Calculated properties

ordered Hf1.5Ti0.5N (Amm2), +0.5% biaxial strain in the (001) plane / r2SCAN / cell length a 3.209 angstrom / lattice constant b 7.551 angstrom / lattice parameter c 7.251 angstrom / mass density 11.55 g/cm³ / avg. NN distance r_NN 2.165 angstrom / d_min(Ti–first shell) 2.114 angstrom
Zr3S3Se2Te (P3m1) / r2SCAN+D3(BJ) / cell length a 3.750 angstrom / lattice parameter c 18.39 angstrom / mass density 4.860 g/cm³ / avg. NN distance r_NN 2.641 angstrom
VCr2CoRh4 (I4/mmm), at 3 GPa / PBEsol (remark: doubtful) / cell length a 5.259 angstrom / lattice parameter c 7.173 angstrom / mass density 10.47 g/cm³ / avg. NN distance r_NN 2.583 angstrom / d_min(Rh–first shell) 2.583 angstrom / largest Rh–ligand distance in the first coordination shell 2.630 angstrom
MgMnRhPt (F-43m) / r2SCAN / cell length a 6.171 angstrom / mass density 10.66 g/cm³ / avg. NN distance r_NN 2.672 angstrom
Hf3Ge2 (P4/mbm), at 10 GPa / r2SCAN / cell length a 6.995 angstrom / lattice parameter c 3.597 angstrom / mass density 12.84 g/cm³ / avg. NN distance r_NN 2.642 angstrom / d_min(Ge–first shell) 2.564 angstrom / largest Ge–ligand distance in the first coordination shell 2.782 angstrom; vs lab value: Hf3Ge2 (U3Si2 type, P4/mbm) at ambient pressure: a = 7.06, c = 3.72 Å
USn (R-3m), +2.4% uniaxial strain along [0001] / PBEsol / cell length a 3.070 angstrom / lattice parameter c 16.94 angstrom / mass density 12.86 g/cm³ / avg. NN distance r_NN 3.070 angstrom / d_min(Sn–first shell) 3.070 angstrom / largest Sn–ligand distance in the first coordination shell 3.333 angstrom
VSb3Se8 (R-3m) / r2SCAN+D3(BJ) / cell length a 7.585 angstrom / lattice parameter c 18.47 angstrom / mass density 5.672 g/cm³ / avg. NN distance r_NN 2.624 angstrom
CuGaSnSe4 (I-4) / HSE06 / cell length a 5.658 angstrom / lattice parameter c 11.12 angstrom / mass density 5.298 g/cm³ / avg. NN distance r_NN 2.449 angstrom; vs lab value: CuGaSnSe4 (tetragonal): density = 5.42 g/cm³ (calculated from X-ray cell)
C14H12Ag2F6N4O4 (P-1) / r2SCAN+D3(BJ) / cell length a 6.609 angstrom / lattice constant b 7.696 angstrom / lattice parameter c 8.500 angstrom / mass density 2.424 g/cm³ / avg. NN distance r_NN 1.227 angstrom
NiIrCu6 (P4/mmm) / r2SCAN / cell length a 5.159 angstrom / lattice parameter c 3.535 angstrom / mass density 11.15 g/cm³ / avg. NN distance r_NN 2.522 angstrom / d_min(Ni–first shell) 2.504 angstrom / largest Ni–ligand distance in the first coordination shell 2.580 angstrom
L10 VRh, at 9 GPa / r2SCAN / cell length a 2.688 angstrom / lattice parameter c 3.588 angstrom / mass density 9.856 g/cm³ / avg. NN distance r_NN 2.613 angstrom / d_min(V–first shell) 2.613 angstrom / largest V–ligand distance in the first coordination shell 2.688 angstrom; vs lab value: VRh (P4/mmm) at ambient pressure: a = 2.749, c = 3.595 Å (diffraction)
RhTeBr (C2/m) / r2SCAN+D3(BJ) / cell length a 13.39 angstrom / lattice constant b 3.729 angstrom / lattice parameter c 6.802 angstrom / mass density 6.877 g/cm³ / avg. NN distance r_NN 2.592 angstrom / angle between the a and c axes of the conventional cell 118.0 deg